Computed values

compound, symmetry, experimental value, functional, result
AgAsCa, "P6₃/mmc, No. 194", -, DFT (r2SCAN), lattice constant a 4.460 Å; unit cell dimension c 7.796 Å; density 5.511 g/cm^3; average nearest-neighbour interatomic distance 2.793 Å; shortest nearest-neighbor distance 2.575 Å
Mo (molybdenum), -, "a = 3.147 Å (body-centred cubic), density 10.2 g/cm³ (bcc, 298 K)", DFT-PBEsol, lattice constant a 3.127 Å; density 10.43 g/cm^3; average nearest-neighbour interatomic distance 2.708 Å; shortest nearest-neighbor distance 2.708 Å